- TaNb3AsBi3 (Pmm2): PBEsol minimum optical phonon frequency ω_min at the Γ point (imaginary modes negative) 41.88 1/cm
- Sc-Ga-Al compound ScGaAl (P-6m2): PET-OMAD-S (machine-learned potential) bulk modulus B 86 GPa
- LaMoN3 (Pmc21): SevenNet-l3i5 (machine-learned potential) heat of formation -0.9 eV atom⁻¹
- Al7As4Sb3 (R3m): r2SCAN orientationally averaged effective hole mass (harmonic average) 0.295 m_e
- In2PAs (R3m), (0001)-plane biaxial strain: +3%: PET-OMat-S (machine-learned potential) (remark: without LO-TO splitting) highest-frequency Γ mode without LO–TO splitting 293 1/cm
- IrB (Cmcm): optB88-vdW cell volume per atom 12 Å^3/atom
- Hf2AuB2 (hafnium gold boride) (Cmmm): PBEsol density of states within about 0.2 eV of the Fermi energy 0.397 states/eV per atom, polycrystalline shear modulus in the Voigt-Reuss-Hill approximation 89.30 GPa, VRH Young's modulus 231.4 GPa, free-carrier plasma energy averaged over all directions 5.523 eV, directionally averaged resistivity–mean free path product 10.66 10⁻¹⁶ Ω m², polycrystalline Poisson's ratio ν (Hill average) 0.296
- GaAl5P5As (Cm), (001)-plane biaxial strain: +1%: r2SCAN E_strained − E_unstrained 2.427 meV/atom, average in-plane stress (tensile positive) 1.842 GPa
- Ta-Nb-V-Al compound TaNb3V4Al4 (Pmm2), (001)-plane biaxial strain: +0.5%: r2SCAN cell volume per atom 16 Å^3/atom
- WH (P63/mmc): HISS+SOC density of states within about 0.2 eV of the Fermi energy 0.212 states/eV per atom, ⟨vF⟩ 4.633 10⁵ m/s
- ZrTiSe4 (zirconium titanium selenide) (P2/m): r2SCAN+rVV10 cell volume per atom 24 Å^3/atom; vs lab value: volume 23.13 Å³/atom (diffraction)
- Cd3HgSe2Te2 (P3m1): rev-vdW-DF2 heat of formation -0.4 eV atom⁻¹